Volume, by material and method

NH2TeF5 (P21)
- experiment: 12.69 Å³/atom (160 K, diffraction)
- calculated, DFT (LDA): 10.67 Å³/atom
- calculated, r²SCAN+D3(BJ): 11.65 Å³/atom
- calculated, r²SCAN+rVV10: 11.72 Å³/atom
- calculated, r²SCAN+D4: 12.09 Å³/atom
- calculated, PET-OMAD-S+D3(BJ) (machine-learned potential): 12.67 Å³/atom
- calculated, rev-vdW-DF2: 12.19 Å³/atom

C6H9NO5S (P21)
- experiment: 9.53 Å³/atom (293 K, diffraction)
- calculated, r²SCAN+rVV10: 9 Å³/atom

Cu8SiSe6 (Pmn21)
- experiment: 17.93 Å³/atom (diffraction)
- calculated, hybrid DFT (HSE06): 18.14 Å³/atom
- calculated, DFT (r2SCAN): 17.73 Å³/atom

Sr2YTaO6 (P21/c)
- experiment: 14.04 Å³/atom (293 K, diffraction)
- calculated, HSEsol: 13.7 Å³/atom
- calculated, hybrid DFT (HSE06): 14.03 Å³/atom
- calculated, DFT (LDA): 13.49 Å³/atom
- calculated, DFT (r2SCAN): 14.09 Å³/atom
- calculated, PBE0: 14.03 Å³/atom
- calculated, DFT-PBE: 14.36 Å³/atom
- calculated, r²SCAN+D3(BJ)-ATM: 14 Å³/atom
- calculated, RPBE: 14.76 Å³/atom